Calculated properties

Compound, Space group, Case, Method, Remark, Result, experiment
Ag5Li3, P4/mmm, at 3 GPa, LAK, -, density of states within about 0.2 eV of the Fermi level 0.316 states/eV per atom, -
tetragonal Ti2Ir2Co2ZnAl, "P-4m2, No. 115", -, HSE06, doubtful, density of states within about 0.2 eV of the Fermi level 0.197 states/eV per atom; spin polarisation near the Fermi level 91.96 %; largest spin moment on one atom 1.485 μB, -
tetragonal Ta2RuGe2, "P4/mbm, No. 127", fixed Hf2RuGe2 cell, HSE06, -, density of states within about 0.2 eV of the Fermi level 0.225 states/eV per atom, -
orthorhombic Pt3Ni7, "Amm2, No. 38", -, PBEsol, -, density of states within about 0.2 eV of the Fermi level 1.642 states/eV per atom; spin polarisation near the Fermi level -56.61 %; largest spin moment on one atom 0.705 μB, -
tetragonal Ir4CoAl5, "P4/mmm, No. 123", (001) in-plane biaxial strain of +2.4%, r²SCAN, -, "density of states within about 0.2 eV of the Fermi level 0.184 states/eV per atom; spin polarisation near the Fermi level 21.12 %; largest spin moment on one atom 0.821 μB; mean in-plane stress, positive in tension 9.983 GPa", -
hexagonal ZnAuSb, "P6_3mc, No. 186", -, HSE06, -, density of states within about 0.2 eV of the Fermi level 0.287 states/eV per atom, -
monoclinic Pt2CuAl, "P2/m, No. 10", -, LAK, -, density of states within about 0.2 eV of the Fermi level 0.427 states/eV per atom; mean Fermi velocity 5.368 10⁵ m/s, -
Ti2Ir3CuSi4, P-4m2, on the lattice of Zr2Ir3CuSi4, OFR2, -, density of states within about 0.2 eV of the Fermi level 0.568 states/eV per atom, -
hexagonal Hf3Rh2AuAl3, "P-62m, No. 189", -, optB88-vdW, -, density of states within about 0.2 eV of the Fermi level 0.307 states/eV per atom, -
triclinic CuClI, "P-1, No. 2", +1.5% [100] uniaxial strain, r2SCAN+D3(BJ), -, "density of states within about 0.2 eV of the Fermi level 0.552 states/eV per atom; energy relative to the unstrained cell 0.140 meV/atom; uniaxial stress, positive in tension 0.252 GPa", -
rhombohedral PdAu, "R-3m, No. 166", -, PBEsol, -, density of states within about 0.2 eV of the Fermi level 0.709 states/eV per atom; mean Fermi velocity 4.848 10⁵ m/s, -
trigonal Ir7RhNi2, "P3m1, No. 156", -, LDA, "doubtful: the average over energy may be far from the value at the Fermi level itself, and can even change the other way", density of states within about 0.2 eV of the Fermi level 1.412 states/eV per atom, -
Zr2NbB6, R-3m, on the lattice of NbW2B6, LAK, -, density of states within about 0.2 eV of the Fermi level 0.184 states/eV per atom, -
trigonal La3Sb2Te, "P-3m1, No. 164", -, AM05, -, density of states within about 0.2 eV of the Fermi level 0.370 states/eV per atom, -
tetragonal NbTiN, "P4/nmm, No. 129", fixed NbCrN cell, PBEsol, -, density of states within about 0.2 eV of the Fermi level 0.614 states/eV per atom; shear modulus (Hill average) 122.9 GPa; Young's modulus (Hill average) 323.2 GPa; elastic constant C11 500.3 GPa; elastic constant C12 302.7 GPa; elastic constant C13 224.9 GPa, -
Gd3S2F4, I4/mmm, -, r²SCAN, "doubtful: the run may have ended in a false, metastable or unconverged electronic or spin state", density of states within about 0.2 eV of the Fermi level 1.243 states/eV per atom; spin polarisation near the Fermi level -94.04 %; largest spin moment on one atom 6.923 μB, -
orthorhombic RuGe, "Pnma, No. 62", -, BLYP, -, density of states within about 0.2 eV of the Fermi level 0.831 states/eV per atom, -
Au2Ag3, I4/mmm, -, r²SCAN, -, density of states within about 0.2 eV of the Fermi level 0.272 states/eV per atom; energy relative to the R-3m structure -14.36 meV/atom, -
trigonal Cr2PdTe6, "P-31m, No. 162", -, optB88-vdW, -, density of states within about 0.2 eV of the Fermi level 0.435 states/eV per atom; spin polarisation near the Fermi level 33.12 %; largest spin moment on one atom 2.732 μB, -
tetragonal CaWMnP2, "I-4m2, No. 119", -1% [100] uniaxial strain, MVS, -, density of states within about 0.2 eV of the Fermi level 0.482 states/eV per atom; spin polarisation near the Fermi level -15.60 %; largest spin moment on one atom 3.128 μB, -
orthorhombic Fr3RbAg4, "Pmmm, No. 47", -, PBEsol, -, density of states within about 0.2 eV of the Fermi level 0.063 states/eV per atom; shear modulus (Hill average) 6.00 GPa; Young's modulus (Hill average) 15.11 GPa; Poisson's ratio (Hill average) 0.259; longitudinal speed of sound in a polycrystal 1.730 km/s; transverse speed of sound in a polycrystal 0.987 km/s, -
tetragonal Fe6PtPdMn2, "P4mm, No. 99", -, PBEsol, doubtful, density of states within about 0.2 eV of the Fermi level 1.000 states/eV per atom; spin polarisation near the Fermi level -10.00 %; largest spin moment on one atom 2.717 μB, -
tetragonal U3Si2Ge2, "I4/mmm, No. 139", -, optB88-vdW, -, density of states within about 0.2 eV of the Fermi level 1.523 states/eV per atom, -
tetragonal PdCo2Ge2, "P4/mbm, No. 127", -, rSCAN, -, density of states within about 0.2 eV of the Fermi level 0.552 states/eV per atom, -
cubic GdSn, "Pm-3m, No. 221", -, PBEsol+SOC, -, "density of states within about 0.2 eV of the Fermi level 1.579 states/eV per atom; largest spin moment on one atom 6.779 μB; largest orbital moment on one atom, in size 0.094 μB", -
CoNi3, P-6m2, +1.5% biaxial strain in the (0001) plane, r²SCAN, -, "density of states within about 0.2 eV of the Fermi level 1.213 states/eV per atom; mean Fermi velocity 2.902 10⁵ m/s; spin polarisation near the Fermi level -76.46 %; largest spin moment on one atom 2.006 μB; energy relative to the unstrained cell 6.871 meV/atom; mean in-plane stress, positive in tension 6.582 GPa", "unstrained CoNi3 (alloy, Fm-3m): ordered moment = 1.9 μB (for Co, neutron diffuse scattering)"
SnGeTe3, P-31m, -2% biaxial strain in the (0001) plane, LDA+SOC, -, density of states within about 0.2 eV of the Fermi level 0.366 states/eV per atom, -
tetragonal FePt3, "P4/mmm, No. 123", -, rSCAN, not the ground state, density of states within about 0.2 eV of the Fermi level 0.780 states/eV per atom; mean Fermi velocity 4.993 10⁵ m/s; spin polarisation near the Fermi level -34.21 %; largest spin moment on one atom 3.303 μB, FePt3 (phase not stated): ordered moment = 3.3 μB (for Fe)
Ti2Sn, P63/mmc, "+2.4% biaxial strain in the (10-10) plane, other dimensions held", LDA, -, "density of states within about 0.2 eV of the Fermi level 0.653 states/eV per atom; energy relative to the unstrained cell 17.93 meV/atom; mean in-plane stress, positive in tension 6.427 GPa", -
B19 TiPt, -, +4.5% axial strain along [010] at fixed cross-section, SG4, -, "density of states within about 0.2 eV of the Fermi level 1.180 states/eV per atom; mean Fermi velocity 2.731 10⁵ m/s; energy relative to the unstrained cell 32.92 meV/atom; uniaxial stress, positive in tension 14.27 GPa", -
tetragonal Ti2SiAsTe2, "P-4m2, No. 115", -, optB88-vdW, -, density of states within about 0.2 eV of the Fermi level 0.375 states/eV per atom, -
rhombohedral Bi, -, (10-10) in-plane biaxial strain of -2%, TASK, -, density of states within about 0.2 eV of the Fermi level 0.039 states/eV per atom, -